First-principles data

Cr2AlB2 (Cmmm); GGA-PBE; density of electronic states g(E) within roughly 0.2 eV on either side of the Fermi level: 0.472 states/eV per atom
ordered Mg0.2Zn0.8Se (R3m), same cell size and shape as CdZn4Se5; GGA-PBEsol; electron effective mass m*: 0.10 mₑ
ordered Hf0.5Ti0.5N (P4/mmm), same cell size and shape as HfZrN2; GGA-PBE; incompressibility: 171 GPa
Zn2MgO3 (P3m1), -3% biaxial strain parallel to (0001); rigid-ion Morse (force field); lowest zone-center optical phonon frequency (negative if imaginary): 47.00 cm⁻¹
MnCuCd2 (P4/mmm), +2.4% biaxial strain in the (001) plane; GGA-PBE; magnetic moment: 0.95 μB/atom
Sn4CdBa3O12 (Pmm2); TASK; computed minimum vertical band gap: 2.519 eV
ordered Mg0.75Cd0.25O (Pm-3m), (001) biaxial strain, ε∥ = +2%, ε⊥ = 0; GGA-PBEsol; lowest zone-center optical phonon frequency (negative if imaginary): 132.3 cm⁻¹; direction-averaged optical dielectric constant: 4.049; n_avg (long-wavelength limit, mean over directions): 2.012; birefringence (ne − no): -0.010
rhombohedral BN; rVV10; atomic volume: 9.1 Å³ per atom; vs expt.: BN (F-43m): volume = 5.91 Å³/atom (diffraction)
Sb2GaP3 (Imm2), same cell size and shape as In2GaP3; vdW-DF2; density of electronic states g(E) within roughly 0.2 eV on either side of the Fermi level: 0.456 states/eV per atom
NbCd2C2 (Imm2); GGA-PBEsol; density of electronic states g(E) within roughly 0.2 eV on either side of the Fermi level: 0.489 states/eV per atom
ordered GaP0.875As0.125 (F-43m); HSE03; computed Eg: 1.96 eV
Al2In3NP4 (R3m); PBE0; computed Eg: 0.83 eV
Pt3Fe13 (P4/mmm), same cell size and shape as Fe13Co3; AM05; density of electronic states g(E) within roughly 0.4 eV on either side of the Fermi level: 1.023 states/eV per atom; spin polarization ratio near the Fermi energy: -17.42 %; maximum local spin moment: 2.438 μ_B
CaBr2, sheet; GGA-PBE; mean 2D Young's modulus: 20.38 N/m
AlInCdO4, atomically thin sheet; TPSS (remark: doubtful: it includes the strain energy of another functional's geometry); formation energy: -1.70 eV per atom
ZrSi3O8 (Pm); SevenNet-0 (machine-learned potential); atomic volume: 14.4 Å³ per atom
TiHf2O6 (P-3m1), same cell size and shape as Hf2ZrO6; GGA-PBEsol; electron effective mass m*: 2.16 mₑ
gamma-La; r2SCAN+rVV10; computed Eg: 0.00 eV; vs expt.: band gap = 0 eV (γ, metallic, no gap)
MnPS3, atomically thin sheet, -0.75% in-plane biaxial strain; GGA-PBE; ionization potential (IP): 5.22 eV
rutile SnO2, -1.2% biaxial strain parallel to (110); PET-MAD-S 1.6 (machine-learned potential) (remark: without LO-TO splitting); highest optical phonon frequency at Γ: 786 cm⁻¹; vs expt.: unstrained SnO2 (rutile, P42/mnm): highest zone-centre phonon = 777 cm⁻¹ (single crystal, B2g mode)
MgPbRb2Br6 (P4/mmm), under an applied pressure of 1.5 GPa; GGA-PBE; a-axis length: 5.660 Å; c: 11.00 Å; mass per unit volume: 4.156 g/cc; mean nearest-neighbor separation: 2.931 Å; mean bond length between the Mg site and its 2 nearest neighbours: 2.534 Å
NaCuB2Te4 (I422), at 2 GPa; GGA-PBEsol; volume change: -4.245 %
AlCd2AgS4 (Pmn21), +2% biaxial strain parallel to (001); HSE06@PBE; computed Eg: 2.59 eV
Ga3Y (Pm-3m); r²SCAN; mass per unit volume: 6.465 g/cc; mean nearest-neighbor separation: 3.002 Å; a-axis length: 4.246 Å; mean bond length between the Y site and its 12 nearest neighbours: 3.002 Å